DFT results

Formula; Space group; Case; Functional; Remark; Result; measured
PtTe; R-3m; Mg substituting for Pt, 12.5% Mg; r2SCAN+rVV10; -; density of states N(E) averaged over approximately E_F ± 0.4 eV 0.478 states/eV per atom; -
SrYCuS3; P21/m, no. 11; -; SevenNet-l3i5 (machine-learned potential); -; "G_H 29.48 GPa; VRH Young's modulus 75.42 GPa; Poisson's ratio from the Hill-averaged bulk and shear moduli 0.279; isotropic aggregate V_P 4.865 km/s; polycrystalline transverse sound velocity 2.692 km/s; Debye temperature from elastic wave velocities 314.5 K"; -
MgZrSe2(11-20) slab; P63/mmc, no. 194; thickness t = 9.3 Å; DFT-HSE06; doubtful: it includes the strain energy of another functional's geometry; surface energy 1.11 J/m²; -
SrRuGe3(11-20) slab; P63/mmc, no. 194; thickness t = 6.1 Å; PBEsol+DMFT; -; "largest persistent d-electron local moment in the paramagnet 0.047 Bohr magnetons; maximum short-time (τ = 0) d-shell moment 1.443 Bohr magnetons; ratio of the quasiparticle effective mass to the band mass 1.040"; -
YAlNb2O8; C2, no. 5; -; DD-RSH-CAM; -; calculated VBM–CBM gap 5.08 eV; -
diplatinum silicide (Pt2Si); P31m, no. 157; tantalum dopant on a platinum site (11-fold site), 1 out of 18; DFT-PBEsol; -; density of states N(E) averaged over approximately E_F ± 0.4 eV 0.289 states/eV per atom; -
Co3Ni3Cu(0001) slab; P63/m, no. 176; thickness t = 10.0 Å; PBEsol+DMFT; -; "largest persistent d-electron local moment in the paramagnet 1.395 Bohr magnetons; maximum short-time (τ = 0) d-shell moment 1.790 Bohr magnetons; ratio of the quasiparticle effective mass to the band mass 3.067"; -
ilmenite-type MgGeO3; R-3; Zn substituting for Ge, 1 in 8; DFT-r2SCAN; -; "unit-cell parameter a 4.964 Å; c 13.73 Å; avg. dopant–NN distance (6 neighbors) 2.004 Å; relative change in mean atomic volume 0.791 %"; -
Co2Pd; P-62m, no. 189; -; DFT-PBEsol; -; "unit-cell parameter a 4.488 Å; c 4.121 Å; crystal density 10.36 g/cm3; mean nearest-neighbour distance 2.517 Å; minimum nearest-neighbour distance 2.486 Å"; -
fcc titanium; -; substitutional manganese dopant, 1 out of 27; DFT-PBEsol; -; substitution energy 0.40 eV; -
TaCo3Al2; P4/mmm, no. 123; -; N12; -; density of states N(E) averaged over approximately E_F ± 0.4 eV 0.585 states/eV per atom; -
D022 niobium trialuminide(100) slab; I4/mmm, no. 139; thickness t = 7.6 Å; vdW-DF-cx; doubtful: it includes the strain energy of another functional's geometry; surface energy 2.39 J/m²; -
InAl2N3; R3, no. 146; neutral aluminum-on-indium antisite (site 2 of 2), 24-atom simulation cell, with respect to the elemental phases; MACE-MPA-0 (machine-learned potential); -; formation energy E_f -3.27 eV; -
Cs2CaCd2S4; C2/m; (010) surface, 4.2 Å film; DFT-HSE06; -; calculated lowest direct band-gap energy E_dir 2.753 eV; -
InGa5AsSb5; P3m1, no. 156; selenium dopant on an antimony site (site 1 of 5), 1 out of 20; PET-OMAD-S (machine-learned potential); -; substitution energy -0.42 eV; -
NaMoF6(001) slab; Fm-3m, no. 225; thickness t = 12.5 Å; optB88-vdW; doubtful: it includes the strain energy of another functional's geometry; surface energy 0.18 J/m²; -
Pd3Au2In3; P63/mcm, no. 193; silver dopant on a gold site, 1 out of 8; PET-OMAD-S (machine-learned potential); -; substitution energy 0.11 eV; -
HfSbTe(100) slab; Immm, no. 71; thickness t = 3.8 Å; HSEsol; doubtful: this k-mesh is coarse for a metal; ionization potential 4.58 eV; -
MnAg4Au4Cu2; Cm, no. 8; -; DFT-HSE06; doubtful: it includes the strain energy of another functional's geometry; E_form -0.07 eV per atom; -
Mg12AuIn3; P4/mmm, no. 123; neutral indium monovacancy (site 2 of 2), 32-atom simulation cell, with respect to the elemental phases; OFR2; doubtful: it includes the strain energy of another functional's geometry; formation energy E_f 1.33 eV; -
sodium hexachloropalladate (Na2PdCl6); R-3, no. 148; nanosheet, 4-layer-thick film; TASK; -; CBM depth below vacuum 6.09 eV; -
2H-WSe2; P63/mmc; Rh substituting for W, 12.5% Rh; GFN1-xTB (tight binding); -; calculated ε(lowest unoccupied) − ε(highest occupied) 0.000 eV; -
Cu3Si; -; (0001) film, about 8 Å thick, with Pd for the outermost Cu; DFT-HSE06; -; calculated VBM–CBM gap 0.00 eV; -
GaAl2N3(100) slab; I-4m2, no. 119; thickness t = 4.7 Å; DFT-HSE06; -; ionization potential 5.98 eV; -
Y3Rh9Sn3Si2; P-62m, no. 189; neutral tin-on-silicon antisite, cell size N_atoms = 34; DFT-r2SCAN; -; "mean outward NN displacement Δr around the defect 0.189 Å; max. displacement of host atoms 0.198 Å"; -
Ru3AuAl4; Pmmm, no. 47; -; DFT-HSE06; -; density of states N(E) averaged over approximately E_F ± 0.4 eV 0.155 states/eV per atom; -
Mg2Cd3S5; Imm2; (010) surface, 10.2 Å film; DFT-HSE06; -; ionization potential 6.48 eV; -
CaMgGe(001) slab; Pnma, no. 62; thickness t = 4.1 Å; DFT-r2SCAN; -; ionization potential 2.60 eV; -
SnGe4SiN8; F-43m, no. 216; -; DFT-HSE06; -; "calculated widest DOS gap near the Fermi level E_F 3.254 eV; calculated ε(lowest unoccupied) − ε(highest occupied) 3.254 eV"; -
chalcopyrite zinc tin arsenide; -; gold dopant on a zinc site, 1 out of 8; PET-OMAD-S (machine-learned potential); -; substitution energy 0.92 eV; -
Sc4AgCu2Ga(10-10) slab; R-3m, no. 166; thickness t = 5.4 Å; DFT-r2SCAN; -; density of states N(E) averaged over approximately E_F ± 0.2 eV 0.779 states/eV per atom; -
gallium tantalate (GaTaO4); C2/m, no. 12; -; r2SCAN+rVV10; -; calculated VBM–CBM gap 4.26 eV; GaTaO4 (P2/c): band gap 4.61 eV (powder, diffuse reflectance)